Calculated properties

Calculations on hexagonal tungsten monocarbide (P-6m2) with MACE-MPA-0 (machine-learned potential) (remark: without LO-TO splitting) yield a maximum zone-center phonon frequency (no LO-TO splitting) of 614 cm^-1.
Calculations on tetragonal SnAg2MgTe4 (I-4) (-2.4% [100] uniaxial strain) with HSE06 (remark: without LO-TO splitting) yield a maximum zone-center phonon frequency (no LO-TO splitting) of 248 cm^-1.
With r2SCAN, we obtain for trigonal WAlInO6 (P-31c) a unit-cell edge length a of 4.982 Å, a lattice constant c of 9.186 Å, a density ρ of 7.091 g/cm3, an average nearest-neighbor distance ⟨dNN⟩ of 1.932 Å, a shortest bond length from Al to its first coordination sphere of 1.897 Å and a longest Al–X distance (X = first-shell neighbor) of 1.897 Å.
Calculations on rhombohedral CuPdBa2 (R3m) with r2SCAN yield a N(E) within ~0.2 eV of EF of 0.841 states/eV per atom.
With PBEsol, we obtain for cubic iridium triantimonide (Im-3) (biaxial ε∥ = -1.6%, (111) plane) (remark: without LO-TO splitting) a maximum zone-center phonon frequency (no LO-TO splitting) of 223 cm^-1.
Calculations on monoclinic GaCsSe2 (C2/c) (under 1 GPa pressure) with r2SCAN yield a lowest ω_opt(Γ) (< 0 if imaginary) of 31.44 cm^-1, an average electronic part of the relative permittivity of 4.225 and a n_avg (long-wavelength limit, mean over directions) of 2.055.
With r2SCAN, we obtain for tetragonal Hf2Ba3O7 (I4/mmm) (biaxial ε∥ = +1.5%, (100) plane) a static dielectric constant ε0 of 34.8.
Calculations on hexagonal CuNi2Ru (P-6m2) with MACE-MPA-0 (machine-learned potential) (remark: without LO-TO splitting) yield a maximum zone-center phonon frequency (no LO-TO splitting) of 239 cm^-1.
Calculations on monoclinic Sn3HfO8 (Pm) (in the HfTi3O8 lattice) with MS0 yield a calculated bandgap of 2.74 eV.
With PBEsol, we obtain for orthorhombic NiCu3La6 (Amm2) a N(E) within ~0.4 eV of EF of 1.109 states/eV per atom and a highest phonon frequency at q = 0 for the cell used in the calculation of 126.5 cm^-1.
In the lab, PtTe (R-3m) shows a highest zone-centre phonon of 185.1 cm⁻¹ (film, Raman). Calculations on PtTe (R-3m) (-1.2% uniaxial strain along [1-100]) with rVV10 (remark: without LO-TO splitting) yield a maximum zone-center phonon frequency (no LO-TO splitting) of 162 cm^-1.
With HSE06, we obtain for orthorhombic TiZrGe2O8 (Immm) a volume of 10.4 Å³ per atom.
Calculations on monoclinic SrH2PbO2BrCl (Cm) (+1% [100] uniaxial strain) with PBEsol yield a strain energy Es of 0.188 meV/atom and a σ_uniaxial (tensile > 0) of 0.334 GPa.
With WC, we obtain for tetragonal ordered GaP0.25As0.75 (I-42m) a heat of formation of -0.34 eV per atom.
Calculations on trigonal Zn3HgSe2Te2 (P3m1) (+3% strain along the [11-20] axis, no transverse cell relaxation) with HSE06 yield a calculated Eg^dir of 0.482 eV.
Calculations on tetragonal ZnCa3O4 (I4/mmm) with PBEsol yield a calculated bandgap of 2.64 eV.
Calculations on orthorhombic AlLa2Si2 (Immm) (in the La2InSi2 lattice) with HSE03+SOC yield a calculated bandgap of 0.00 eV.
With r2SCAN, we obtain for Cs2RbNbSe3Te (Cm) (remark: doubtful) a reciprocal of the direction-averaged inverse hole effective mass of 2.065 m_e.
Calculations on tetragonal Sb2CrO2Te3 (I4/mmm) (in the Sb2CrO2Se3 lattice) with PBEsol yield a lowest ω_opt(Γ) (< 0 if imaginary) of 21.99 cm^-1.
Calculations on Ti3Zn2Al (P4/mmm) with PBEsol yield a lowest ω_opt(Γ) (< 0 if imaginary) of 113.0 cm^-1.
Calculations on tetragonal Al2GaHf (P4/mmm) with revTPSS yield a heat of formation of -0.41 eV per atom.
Calculations on tetragonal Li4OBrI (I4mm) with HSE06+BSE yield an exciton binding energy (lowest direct state) of 0.604 eV, an E_opt (first bright exciton) of 4.859 eV and a real part of the complex refractive index at 589 nm with excitonic effects of 2.090.
Calculations on orthorhombic ordered Sc0.5Al0.5N (Pmn21) with HSE06+BSE yield a real part of the complex refractive index at 589 nm with excitonic effects of 2.483.
With MACE-MPA-0 (machine-learned potential), we obtain for tetragonal PbCo2La2Si (P4mm) an elastic constant C44 of 23.45 GPa, a Poisson's ratio νH in the Hill approximation of 0.276, a polycrystalline P-wave velocity of 3.603 km/s, a polycrystalline transverse sound velocity of 2.005 km/s and a Debye temperature from elastic constants of 235.2 K.